Calculated properties

r2SCAN meta-GGA predicts that Na3FeO3 (space group P2_1/c, no. 14) has a V/N of 13 A^3/atom. Experiment gives it a volume of 13.73 Å³/atom (diffraction).
r2SCAN meta-GGA gives eta-Zr3V3N a V/N of 16 A^3/atom.
r2SCAN meta-GGA gives CaAlGe2 (space group P-3m1, no. 164) a V/N of 22 A^3/atom.
r2SCAN meta-GGA predicts that ordered Mg0.8Cd0.2Se (space group Cmc2_1, no. 36) has a V/N of 27 A^3/atom.